Q: What does GGA-PBEsol give for a neutral vacancy on the P sublattice in tungsten monophosphide in I41md (36-atom simulation cell)?
A: The density of states within about 0.4 eV of the Fermi level is 0.499 states/eV per atom.

Task: estimate the DFT-LDA result for BiInSe3 in C2/m.
Answer: shear modulus (Hill average) 19.39 GPa and Young's modulus (Hill average) 50.28 GPa

Task: estimate the r2SCAN+SOC result for a neutral Si-on-Ti antisite (site 3 of 3) in TaTi3Si3Ge in Pmm2 (32-atom cell).
Answer: density of states within about 0.4 eV of the Fermi level 0.497 states/eV per atom

Q: What does DFT-LDA give for CdHgBeTe3(11-20) in P3m1 (film 8.9 angstroms in thickness)?
A: The electron affinity is 4.3 eV.

Task: estimate the HSE06@PBE result for orthorhombic zinc silicon nitride.
Answer: calculated band gap 5.0 eV

Q: What does GGA-PBEsol give for the (101) surface of Th2Cu in I4/mcm (4.4 Å film)?
A: The surface energy is 1.4 J/m².

Task: estimate the LAK result for W2MoGe2Si4 in Fmm2.
Answer: density of states within about 0.4 eV of the Fermi level 0.108 states/eV per atom

Q: What does GGA-PBEsol give for magnesium germanium nitride(11-20) in P3m1 (film 9.6 angstroms in thickness)?
A: The mean distance to the nearest neighbour is 1.855 Å, the distance between the film's outermost nuclei is 8.546 Å and the shortest distance between two atoms is 1.728 Å.

Task: estimate the GGA-PBEsol result for a neutral Al vacancy in RuAl in R-3m (under +1% of biaxial strain in the (111) plane, 32-atom cell).
Answer: density of states within about 0.4 eV of the Fermi level 0.857 states/eV per atom

Task: estimate the GGA-PBE result for Mg2TiSnO6 in R3.
Answer: volume 11 Å³ per atom

Task: estimate the WC result for Bi4PO4Cl(010) in C2/m (film 7.8 angstroms in thickness).
Answer: calculated smallest direct gap 1.061 eV

Task: estimate the GGA-PBEsol result for a neutral vacancy on the P sublattice in Al3PAs2 in Cc (36-atom simulation cell, with respect to the elemental phases).
Answer: formation energy 4.1 eV

Q: What does GGA-PBE give for Sn2Si3CGe4(010) in Cm (film 7.8 angstroms in thickness)?
A: The work function is 4.5 eV.

Task: estimate the PBE+D3 result for Li2BaSrB6S12 in P1.
Answer: formation energy -1.0 eV per atom

Task: estimate the GGA-PBEsol result for NaCl-type sodium bromide(110) (film 12.6 angstroms in thickness).
Answer: ionization potential 6.0 eV

Q: What does GGA-PBEsol give for TiNb2N3(010) in Cmcm (film 15.3 angstroms in thickness)?
A: The calculated band gap is 0.0 eV.

Q: What does r²SCAN give for Si3C5 in P-43m?
A: The energy of mixing from C and Si in the Fd-3m structure is 101.7 meV/atom.

Task: estimate the r2SCAN+D3(BJ) result for a Sb substitutional on S (3-fold site) in bismuth sulphide in R-3m (x_Sb = 4.76%).
Answer: lattice constant a 4.031 Å, lattice constant c 27.98 Å, mean distance from the doped site to its 3 nearest neighbours 2.986 Å and change in volume per atom 0.651 %

Task: estimate the MACE-MPA-0 (machine-learned potential) result for Cd2ZnS2Se in Imm2.
Answer: volume 25 Å³ per atom

Q: What does GGA-PBE give for YGaO3 in R3c?
A: The formation energy is -2.6 eV per atom.

Task: estimate the GGA-PBEsol result for B substituting for C (next to 4 Nb and 2 Ta) in Ta2NbC3 in I4/mmm (1 in 15).
Answer: density of states within about 0.4 eV of the Fermi level 0.307 states/eV per atom

Measurements on bulk AgGaSe2 (I-42d) find a band gap of 1.7 eV (optical absorption edge).
Q: What does GGA-PBEsol give for the (110) surface of chalcopyrite AgGaSe2 in I-42d (6.3 Å film)?
A: The calculated band gap is 1.4 eV.

Task: estimate the GGA-PBE result for a neutral vacancy on the Ga sublattice in Ga4SbAs3 in P-43m (32-atom simulation cell, with respect to the elemental phases).
Answer: formation energy 2.7 eV

Q: What does GGA-PBE give for nickel(001) (film 5.3 angstroms in thickness)?
A: The net magnetic moment is 0.7 μB per atom.

When BN (F-43m) is measured, the formation enthalpy is -266.1 kJ/mol (cubic (c-BN), 298 K).
Task: estimate the PET-OMAD-S (machine-learned potential) result for cubic boron nitride.
Answer: formation energy -1.4 eV per atom

Task: estimate the PET-OMAD-S (machine-learned potential) result for WMoGe2Si2 in Amm2.
Answer: volume 14 Å³ per atom

As measured, Mg0.5Zn0.5O (alloy) has a band gap of 4.5 eV (film, metastable solid solution).
Task: estimate the PBE+D3(BJ) result for MgZnO2 in Pmc21.
Answer: calculated band gap 2.1 eV

Q: What does PBE+D3(BJ) give for a sheet of Sc2SeTe2 in R3m (1 monolayer)?
A: The mean distance to the nearest neighbour is 2.776 Å, the height between the outermost atoms is 6.705 Å and the lattice constant a is 4.009 Å.

As measured, ZnO (P63mc) has an ionisation energy of 7.82 eV (photothreshold).
Task: estimate the PW91 result for zinc monoxide(110) in F-43m (film 11.5 angstroms in thickness).
Answer: ionization potential 6.1 eV

Q: What does GGA-PBE give for Si2GeO6 in C2?
A: The energy of mixing from SiO2 and GeO2 in the P3221 structure is 11.64 meV/atom.

Task: estimate the PBE+D3 result for a sheet of InGaSSe in R3m (2-layer) (remark: doubtful).
Answer: electron affinity 3.9 eV

Q: What does rev-vdW-DF2 give for a sheet of 3R-niobium(IV) sulfide (2-layer)?
A: The density of states within about 0.2 eV of the Fermi level is 0.921 states/eV per atom.